Calculated properties

Within DFT-r2SCAN, RbTe [Pbam] is found to have a lattice constant a of 5.894 Å, a b-axis length of 11.19 Å and a c-axis lattice parameter of 4.887 Å. When RbTe (Pbam) is measured, a = 11.151, b = 5.854, c = 4.821 Å (Rietveld refinement of powder diffraction data, on the paper's own axes).
Mg₂CdHgSe₄ [P1] was studied in DFT-r2SCAN, where its lattice constant a equals 4.293 Å, its b-axis length equals 7.380 Å and its c-axis lattice parameter equals 7.416 Å.
Within DFT-PBEsol, Cr₂NbMoN₄ [P3m1] is found to have a lattice constant a of 2.781 Å, a c-axis lattice parameter of 10.82 Å, a mass density of 7.995 g/cm³, an average distance from each atom to its closest neighbor of 2.072 Å and a smallest interatomic separation of 2.019 Å.
ZrNiAl [P-62m] was studied in DFT-r2SCAN, where its lattice constant a equals 6.875 Å and its c-axis lattice parameter equals 3.479 Å. In experiments on ZrNiAl (P-62m), a = 6.915 Å (X-ray diffraction).
K₄Cu₂AsSb [Amm2] was studied in DFT-r2SCAN, where its lattice constant a equals 6.131 Å, its b-axis length equals 10.30 Å and its c-axis lattice parameter equals 7.650 Å.
Within DFT-r2SCAN, Ta substituting for Hf (6-fold site) in Hf₅Si₄ [P4₁2₁2] (1 in 20) is found to have a lattice constant a of 7.016 Å, a c-axis lattice parameter of 12.82 Å, a mean dopant-site bond length (CN = 6) of 2.625 Å and a per-atom volume change ΔV/V_0 of -0.756 %.
Within DFT-HSE06, Ag substituting for Si (site 1 of 2) in alpha-Si₃N₄ (1 in 24) is found to have a lattice constant a of 7.786 Å, a c-axis lattice parameter of 5.663 Å, a mean dopant-site bond length (CN = 4) of 2.035 Å and a per-atom volume change ΔV/V_0 of 1.554 %.
Mo₃B₂ [P4/mbm] was studied in DFT-r2SCAN, where its lattice constant a equals 6.020 Å and its c-axis lattice parameter equals 3.147 Å. Experiment gives it a = 6.002, c = 3.146 Å (D5a, tetragonal).
Within DFT-r2SCAN, Mn₃Co₂Pt₃Ni₄ [P4mm] is found to have a lattice constant a of 3.753 Å and a c-axis lattice parameter of 10.86 Å.
Within DFT-PBEsol, a (001)-oriented slab of EuVO₄ (about 11 Å thick) is found to have a lattice constant a of 5.075 Å, a b-axis length of 5.075 Å, an average distance from each atom to its closest neighbor of 1.818 Å and a thickness t measured between outermost atomic centres of 10.28 Å.
Within DFT-r2SCAN, delta1-MoN is found to have a lattice constant a of 2.861 Å and a c-axis lattice parameter of 2.842 Å. When it is measured, a = 2.87, c = 2.81 Å (Bh).
Mg₃Cd₃S₂Se₄ [Cm] was studied in DFT-r2SCAN, where its lattice constant a equals 15.52 Å, its b-axis length equals 4.225 Å and its c-axis lattice parameter equals 9.994 Å.
Within DFT-r2SCAN, ScRuIn [I4mm] is found to have a lattice constant a of 3.363 Å, a c-axis lattice parameter of 9.590 Å, a mass density of 7.986 g/cm³, an average distance from each atom to its closest neighbor of 2.776 Å and a smallest interatomic separation of 2.741 Å.
Within DFT-r2SCAN, Br substituting for Cl in Cu₂Te₂O₅Cl₂ [P-4] (1 in 8) (remark: not the ground state) is found to have a lattice constant a of 7.726 Å, a c-axis lattice parameter of 6.329 Å, an average nearest-neighbor distance at the doped site of 2.370 Å and a per-atom volume change ΔV/V_0 of 0.973 %.
Within DFT-r2SCAN, Cr substituting for Ir in Sc2Ir2O7 [Fd-3m] (1 in 8) is found to have a lattice constant a of 9.839 Å, a mean dopant-site bond length (CN = 6) of 1.947 Å and a per-atom volume change ΔV/V_0 of -0.389 %.
Ga substituting for Ni in Nb₃NiSe₆ [P6₃22] (1 in 4) was studied in DFT-r2SCAN (remark: not the ground state), where its lattice constant a equals 6.046 Å, its c-axis lattice parameter equals 13.19 Å, its mean dopant-site bond length (CN = 6) equals 2.912 Å and its per-atom volume change ΔV/V_0 equals 4.840 %.